With r2SCAN, we obtain for Mg2SiO4 (No. 74) a mean atomic volume of 10 Å³/atom. Measurements on Mg2SiO4 (Pnma) find a volume of 10.34 Å³/atom (diffraction). Calculations on AgHg2GaSe4 (No. 121) with r2SCAN yield a mean atomic volume of 27 Å³/atom.